Computed values

orthorhombic Sb2Sc3Se (Immm, #71)
functional: DFT-PBEsol
formation energy: -1.22 eV/atom

tetragonal MgPd2Y2 (P4/mbm, #127)
functional: DFT-r2SCAN
formation energy: -0.78 eV/atom

cubic Nb3W5 (Im-3m, #229)
functional: DFT-r2SCAN
formation energy: -0.05 eV/atom

WTeSe (C2/m)
functional: rev-vdW-DF2
formation energy: -0.30 eV/atom

cubic Cl6CrFLi4 (F-43m, #216)
functional: r2SCAN+U
formation energy: -1.99 eV/atom

hexagonal GaMgPr (P-62m, #189)
functional: DFT-PBEsol
formation energy: -0.49 eV/atom

tetragonal Cu2MgS4Si (I-42m, #121)
functional: r2SCAN+rVV10
formation energy: -0.85 eV/atom

orthorhombic K2O7Zn6 (Pnnm, #58), no spin
functional: DFT-r2SCAN
formation energy: -1.60 eV/atom

AgHg2BSe4 (I-4)
functional: r2SCANh
formation energy: -0.21 eV/atom

ZrGe4O10 (P-1)
functional: DFT-r2SCAN
formation energy: -2.13 eV/atom

Sc5O7 (C2/m)
functional: DFT-r2SCAN
formation energy: -3.69 eV/atom

monoclinic Ag2In2STe3 (C2, #5)
functional: r2SCAN+rVV10
formation energy: -0.37 eV/atom

K2As2P (Fmmm)
functional: r2SCAN+rVV10
formation energy: -0.52 eV/atom

tetragonal GaHg2LiS4 (I-42m, #121)
functional: DFT-r2SCAN
formation energy: -0.70 eV/atom

monoclinic BeN4Si2Zn (Pc, #7)
functional: DFT-r2SCAN
formation energy: -1.15 eV/atom

tetragonal Ca5Si3 (I4/mcm, #140)
functional: DFT-r2SCAN
formation energy: -0.56 eV/atom
measured: formation enthalpy -442.4 kJ/mol (powder, 298 K, Knudsen effusion mass spectrometry and microbalance)